First-principles data

HLE16 predicts that HfZr3S3Se5 (Cm) (+1.5% shear deformation between [010] and [100]) has a theoretical energy band gap of 0.82 eV.
r2SCAN+SOC predicts that MgV3N (Pm-3m) (on the lattice of MgTi3N) has a total magnetic moment per atom of 0.84 Bohr magnetons per atom.
HISS predicts that CuZnS2O8 (C2/m) ((001) plane strained biaxially by +2.25%, remaining dimensions unchanged) has a theoretical energy band gap of 4.28 eV.
DD-RSH-CAM gives B6NP5 (Pmm2) a theoretical lowest direct bandgap of 1.677 eV and a median of the optical transition energies of 7.208 eV.
GGA-PBEsol predicts that BeCd5O6 (P3m1) has an E_f of -1.15 eV/atom.
r2SCAN+rVV10 predicts that Zr4S2Se5Te (P3m1) (biaxial ε∥ = -1.5%, (0001) plane) has a DOS within ~0.4 eV of EF of 0.185 states/eV per atom.
GW (G0W0@r2SCAN) predicts that S (Pnnm) (biaxial ε∥ = -1.5%, (001) plane) has a theoretical lowest direct bandgap of 3.747 eV.
HSE predicts that La3Cu2Sn4 (C2/m) (biaxial ε∥ = -2%, (100) plane) has a DOS within ~0.2 eV of EF of 0.329 states/eV per atom, a strain energy of 11.06 meV/atom and an average in-plane normal stress (+ tensile, − compressive) of -3.433 GPa.
PET-OMat-S (machine-learned potential) gives CuNi2InSb (P3m1) an average volume per atom of 16.2 Å³ per atom.
r2SCAN+D3(BJ) predicts that TaSn2S2Se4 (Cm) has a lattice parameter a of 6.564 Å, a b of 11.29 Å, a cell parameter along the c axis of 6.096 Å, a volumetric mass density of 5.872 g/cm^3, a mean nearest-neighbour distance of 2.546 Å and a conventional-cell β of 90.15 °.
r2SCAN+D3(BJ)+SOC predicts that FeMgSe (P-3m1) has a total magnetic moment per atom of 0.91 Bohr magnetons per atom.
PET-MAD-S 1.6 (machine-learned potential) gives Ag2ZnAl2S5 (Cm) a bulk modulus K of 66 GPa.
r²SCAN predicts that RbKNaAgF6 (F-43m) (keeping the RbKNaCuF6 lattice) has a DOS within ~0.2 eV of EF of 0.891 states/eV per atom.
LDA gives CoCu (P-3m1) (under an applied pressure of 15 GPa) a total magnetic moment per atom of 0.71 Bohr magnetons per atom.
MS2 predicts that BaTiO3 (Amm2) (remark: doubtful) has a theoretical energy band gap of 2.15 eV. In the lab, BaTiO3 (perovskite, P4mm) shows a band gap of 3.3 eV (approximate).
r2SCAN+D3(BJ) predicts that WTa2S4Se2 (P-6m2) has a DOS within ~0.2 eV of EF of 0.567 states/eV per atom.
LDA predicts that LiTiHf2O6 (I4/m) has a DOS within ~0.2 eV of EF of 0.404 states/eV per atom.
MACE-MPA-0 (machine-learned potential) predicts that Cu2GeSe3 (Cm) has an E_f of -0.21 eV/atom. In experiments on Cu2GeSe3 (Cc), the formation enthalpy is -173.9 kJ/mol (powder, 298 K, EMF with a solid Cu+ electrolyte).
LDA predicts that VBBiO (P4/nmm) (remark: doubtful: it includes the strain energy of another functional's geometry) has an E_f of -0.17 eV/atom.
HSE gives GeClBr (C2/m) (under an applied pressure of 2 GPa) a theoretical lowest direct bandgap of 3.106 eV.
mBJ predicts that orthorhombic ZnGeN2 (Pna2_1) (uniaxial [001] strain of +1%) has a hole eff. mass (directional harmonic avg.) of 0.702 m_e.
PBEsol+DMFT gives HfFe6Ir (P4/mmm) (keeping the VFe6Ir lattice) a largest paramagnetic-state d-shell local moment at long times of 1.914 μ_B and a largest unscreened (instantaneous) d-shell local moment of 2.414 μ_B.
GGA-PBEsol gives Ca2Sn3O8 (C2/m) an E_f of -2.24 eV/atom.
HSE06+D3(BJ) predicts that C6H4S4 (P-1) (under an applied pressure of 0.5 GPa) has a lowest ω_opt(Γ) (< 0 if imaginary) of 26.13 cm-1.
PET-OMat-S (machine-learned potential) gives Ni7Cu2 (P-31m) an elastic stiffness c44 of 69.82 GPa, a Poisson's ratio from the Hill-averaged bulk and shear moduli of 0.311, a polycrystalline longitudinal sound velocity of 5.788 km s⁻¹, a vt (polycrystal) of 3.033 km s⁻¹ and a Debye temperature from elastic wave velocities of 454.8 K.
r²SCAN gives Pb2TiRuO6 (P4/mmm) an average volume per atom of 12.3 Å³ per atom.
GGA-PBEsol predicts that RuNi3Rh3Al (R3m) (on the lattice of RuNi3Cu3Al) has a DOS within ~0.2 eV of EF of 1.195 states/eV per atom.
WC predicts that RhNi3Cu4 (I4/mmm) has a DOS within ~0.2 eV of EF of 1.468 states/eV per atom, a spin polarisation in the vicinity of the Fermi level of -44.41 % and a highest spin magnetic moment among all atomic sites of 0.440 μ_B.
r²SCAN gives Sc4AuAg2In (R-3m) a bulk modulus K of 91 GPa.
HSE gives NbSn2S3Se3 (R3) (remark: doubtful: it includes the strain energy of another functional's geometry) an E_f of -0.56 eV/atom.
HSE06+D3 predicts that C12H8AgN5O3 (C2) has an average volume per atom of 11.2 Å³ per atom. When it is measured, the volume is 11.46 Å³/atom (293 K, diffraction).
r²SCAN predicts that Sc6ZnS2 (P-6) has a DOS within ~0.4 eV of EF of 0.902 states/eV per atom and an energy relative to the P-62m ordering with 0% unlike pairs of -74.20 meV/atom.